Simulation summary

BePdLi (P4/nmm) by PBEsol => total magnetic moment per atom 0.00 μ_B/atom
LuAu4 (I4/m) by r2SCAN => atomic volume 18.5 Å³/atom
SbO$_2$F (C2/c) by r2SCAN+D4 => calculated density 5.80 g/cm^3
TeS2 (P-3m1) by r2SCAN => electron band mass 0.20 m_0
Rb$_2$CN$_2$ (C2/m) by the Bethe-Salpeter equation (on r2SCAN's bands) => BSE-calculated electron–hole binding energy of the lowest-lying spin-singlet exciton 0.945 eV, E(first bright exciton) − E(S$_1$) 653 meV, energy spacing from the lowest singlet exciton (S$_1$) to the first nondark one 234 meV
NbON (Pmmn) by r2SCAN+D4, averaged at 300 K => ⟨m$_h$*⟩ 0.38 m_0
wurtz-stannite GaCd$_2$AgSe$_4$ (Pmn2$_1$) by r2SCAN+rVV10 => calculated E$_g$ 0.98 eV [experiment: band gap 1.7 eV (293 K, optical absorption edge)]
TiPt8 (I4/mmm) by linear response in PBEsol => electron-phonon coupling constant λ 0.31